First-principles data

BaAlSiH (P3m1) by rev-vdW-DF2 => conduction-band effective mass 0.30 mₑ
trigonal ZrSiC2 (#156), -1.2% uniaxial strain along [11-20] by rSCAN (remark: doubtful) => conduction-band effective mass 0.24 mₑ
TiSi3C4 (P-4m2), +2% biaxial strain in the (001) plane, other dimensions held by GGA-PBEsol => conduction-band effective mass 0.38 mₑ
2H-zinc selenide, at 0.5 GPa by GGA-PBE => conduction-band effective mass 0.10 mₑ; vs expt.: ZnSe (phase not stated) at ambient pressure: electron mass 0.16 m_e (4.2 K, photoluminescence)
tetragonal ordered Mg0.5Zn0.5O (#115), -0.8% biaxial strain in the (100) plane by GGA-PBE => conduction-band effective mass 0.26 mₑ
trigonal CaZn2P2 (#164), -1% uniaxial strain along [0001] by RPBE+D3 => conduction-band effective mass 0.34 mₑ
ScYAlN3 (P3m1) by PW91 => conduction-band effective mass 0.29 mₑ
rhombohedral KLaO2 (#166) by rSCAN => conduction-band effective mass 0.82 mₑ
tetragonal Ca2ZnN2 (#139), -0.8% biaxial strain in the (001) plane by GGA-PBE => conduction-band effective mass 1.26 mₑ
tetragonal ordered Ge0.5Si0.5C (#115), +1% uniaxial strain along [001] by mBJ+SOC => conduction-band effective mass 0.33 mₑ
delafossite CuScO2 (R-3m) by r²SCAN => conduction-band effective mass 0.67 mₑ
trigonal ordered In0.5Al0.5P (#156), -1.5% biaxial strain in the (0001) plane by GGA-PBEsol => conduction-band effective mass 0.36 mₑ
zinc-blende Si0.5Ge0.5, -1% biaxial strain in the (001) plane by GGA-PBE => conduction-band effective mass 0.27 mₑ
zinc-blende InP (F-43m), +1.5% biaxial strain in the (001) plane, other dimensions held by GGA-PBEsol => conduction-band effective mass 0.03 mₑ; vs expt.: unstrained InP (cubic, F-43m): electron mass 0.08 m_e
zinc telluride, +3% uniaxial strain along [111], other dimensions held by PBE+D3 => conduction-band effective mass 0.08 mₑ; vs expt.: unstrained ZnTe (F-43m): electron mass 0.13 m_e
trigonal BeCdSSe (#156), -0.75% biaxial strain in the (0001) plane by GGA-PBEsol => conduction-band effective mass 0.15 mₑ
tetragonal barium copper sulfur fluoride (#129) by GGA-PBEsol => conduction-band effective mass 0.49 mₑ
rock-salt calcium selenide (#225), -1% biaxial strain in the (001) plane by GGA-PBEsol (remark: doubtful) => conduction-band effective mass 0.37 mₑ
B3 beryllium sulfide, at 3 GPa by r2SCAN+D3(BJ) => conduction-band effective mass 0.36 mₑ
O3-NaScO2, +2% biaxial strain in the (0001) plane, other dimensions held by PW91 => conduction-band effective mass 1.31 mₑ
β-cristobalite silica (#122), at 8 GPa by mBJ => conduction-band effective mass 0.57 mₑ; vs expt.: SiO2 (amorphous): electron mass 0.5 m_e (film, tunnelling effective mass, thermally grown thin oxide, Fowler-Nordheim tunnelling)
rhombohedral Cu2ScGaO4 (#166), 1 + 1 superlattice by optB88-vdW => conduction-band effective mass 0.47 mₑ
half-Heusler zirconium nickel tin (#216) by LAK => conduction-band effective mass 0.60 mₑ; vs expt.: ZrNiSn (F-43m): electron mass 2.9 mₑ (a density-of-states mass, with all three valleys, at 17 K, by angle-resolved photoemission, on a single crystal doped with antimony)
rock-salt strontium sulfide, -0.75% biaxial strain in the (001) plane by r²SCAN (remark: doubtful) => conduction-band effective mass 0.41 mₑ